With r²SCAN, we obtain for full-Heusler FeCo2Si (elements: metals) a minimum anti-site pair energy of 0.66 eV.
Calculations on the (0 1 0) surface plane of aluminum tetraoxycarbide (Al4CO4) (Cmc2_1) with band alignment in G0W0 (on r2SCAN's bands) yield an ionisation energy of the most stable surface (G₀W₀) of 9.05 eV and a depth of the G0W0 conduction band minimum below the vacuum level at the most stable surface of 2.78 eV.
With HSE06, we obtain for ferric oxide (Fe2O3) (Pnnm) a ΔHf of -1.68 eV atom⁻¹. In experiments on Fe2O3 (hematite, R-3c), the formation enthalpy is -196.5 kcal/mol (298 K).
Calculations on a neutral vacancy on the O sublattice in Cs5As3O10 (P4_12_12) (at the O-rich extreme) with r²SCAN yield a ΔEf of 1.99 eV.
With r²SCAN, we obtain for the silver zirconium oxide Ag3ZrO6 (R-3) (remark: the magnetic order is undecided) a site magnetic moment (max.) of 0.07 μ_B, a magnetization of 0.05 T, an absolute value of the spin polarization at EF of 21 % and a magnetic energy difference ΔE = E_other − EFM (lowest-energy other order) of 0.0 meV per magnetic atom.
With r²SCAN, we obtain for the Pt-Au-Hg compound PtAuHg2 (I4/mmm) a ρ of 17.86 g/cc, an energy above the convex hull of competing phases of 163 meV per atom, an atomization energy per atom of 2.44 eV atom⁻¹ and a DOS at the Fermi level of 0.30 per eV per atom.
Calculations on Sr3PbSe4 (Pm-3m) with HSE06 yield a calculated band gap Eg of 1.79 eV.
Calculations on Mg5Zn3Ta4O18 (P3) with r²SCAN yield a ρ of 6.79 g/cc, an energy above the convex hull of competing phases of 17 meV per atom and an atomization energy per atom of 6.00 eV atom⁻¹.
With r2SCAN+rVV10, we obtain for Mg2TlSn2As5 (C2221) a G-modulus of 14 GPa and a Young's modulus (Y) of 37 GPa.
Calculations on the sodium zinc indium fluoride Na3Zn4InF12 (R3) with r2SCAN+rVV10 yield an energy above the convex hull of competing phases of 28 meV per atom.
Calculations on the sodium aluminum telluride NaAlTe2 (Fdd2) with r2SCAN+rVV10 yield a bulk modulus B of 21 GPa.
With PBEsol, we obtain for Ti5Si3 (P63/mcm) a ρ of 4.47 g/cc, an energy above the convex hull of competing phases of -38 meV per atom and a DOS at the Fermi level of 0.52 per eV per atom. In the lab, Ti5Si3 (P63/mcm) shows a density of 4.3 g/cm³.
With HSE06, we obtain for silver antimonate (AgSbO3) (F-43m) a calculated band gap Eg of 1.90 eV. Experimentally, AgSbO3 (R-3) has an optical gap of 2.5 eV (at room temperature, by spectroscopic ellipsometry, on a pressed pellet).
Calculations on the lanthanum copper iridium oxide La16CuIr7O48 (P-1) with r2SCANh yield a ΔHf of -2.41 eV atom⁻¹.
Calculations on the (1 1 2) surface plane of Zr-Ag compound ZrAg3 (I4/mmm) with r²SCAN yield a WF of 4.30 eV.
Calculations on the Fe-Co compound Fe2Co13 (P-1) with r²SCAN yield a minimum anti-site pair energy of -0.07 eV.